| compound | space group | method | result | observed |
|---|---|---|---|---|
| manganese nickel arsenide MnNiAs | Pnma | DFT-r2SCAN | bulk modulus B 125 GPa | - |
| ε-Fe2O3 | - | r2SCAN+U | magnetic moment 0.0 μB per atom | Fe2O3 (Pna21): saturation moment per atom 0.09378 μB (nanostructure, 5 K, SQUID magnetometry) |